Hf2SSe3 in P3m1 / PBE+D3(BJ) / lowest optical phonon frequency at Γ (imaginary shown as negative): 23.62 cm-1
In2PAs in R3m, No. 160, (0001)-plane biaxial strain: +2.4%, cell clamped out of plane / PBE+D3(BJ) (remark: doubtful: the gap is so narrow that the bands may be crossed or inverted) / calculated Eg: 0.02 eV
Si2GeO6 in C222, No. 21, biaxial ε∥ = +2%, (010) plane / PET-MAD-S 1.6 (machine-learned potential) / strain energy: 6.729 meV per atom / average in-plane normal stress (+ tensile, − compressive): 3.645 GPa
VAl3O6 in R3, No. 146, (0001)-plane biaxial strain: -3%, cell clamped out of plane / GGA-PBE / magnetic moment: 0.20 μB/atom
In3GaN4 in P63mc, No. 186 / GGA-PBEsol / relative energy E_rel (reference: P2/m structure): -271.7 meV per atom
wurtzite BN, under uniaxial strain of -1% in the [0001] direction / PBE0@PBE / calculated Eg^dir: 10.69 eV [lab value: BN (hexagonal (h-BN), P63/mmc): smallest direct gap 6.45 eV (film, doped, 300 K, photocurrent excitation spectroscopy)]
YGaAlN3 in Cm, Cm order with 29% unlike pairs / WC (remark: doubtful: it includes the strain energy of another functional's geometry) / relative energy taking the Cm atomic ordering with 57% unlike-species pairs as zero: 0.012 meV per atom
V2SSe3 in P3m1, No. 156, at the lattice parameters of W2SSe3 / GGA-PBE / electronic DOS in a window of about ±0.2 eV centered on the Fermi energy: 0.303 states/eV per atom / degree of spin polarisation around EF: -20.09 % / max. atomic spin moment ms: 1.222 Bohr magnetons